First-principles data

In experiments on S (Fddd), the volume is 25.76 Å³/atom (298 K, diffraction). Within r2SCAN+rVV10, S in #221 is found to have an atomic volume of 16.8 Å³ per atom.
rocksalt TiN (+0.5% uniaxial deformation along [110]) was studied in MEAM (force field), where its lowest optical-branch frequency at the BZ center (negative for an imaginary mode) equals 539.3 cm^-1.
Ru3O4 in #141 (keeping the Fe3O4 lattice) was studied in PBE, where its DOS within ~0.4 eV of EF equals 0.930 states/eV per atom, its DOS spin polarization near EF equals -13.91 % and its highest spin moment of any atom equals 0.398 μB.
Within PBEsol, ZrSiCSn in #31 (keeping the GeSiCSn lattice) is found to have a DOS within ~0.2 eV of EF of 0.453 states/eV per atom.
Within GW (G0W0 from PBE), MoSeTe in #187 (+2.25% uniaxial deformation along [1-100]) is found to have a calculated band gap of 0.83 eV.
InAlO3 in R3c was studied in PW91, where its CBM effective mass equals 0.29 m₀.
Experiment gives InSb (F-43m) a bulk modulus of 46.6 GPa (293 K). wurtzite InSb in P63mc was studied in PET-MAD-S 1.6+D3(BJ) (machine-learned potential), where its bulk modulus K equals 45 GPa.
In the lab, MnP4 (monoclinic 8-layer (8L), C2/c) shows a band gap of 0.28 eV (single crystal, thermal gap, twice the resistivity activation energy, resistivity vs temperature). Within PBE, 2-MnP4 is found to have a calculated band gap of 0.47 eV.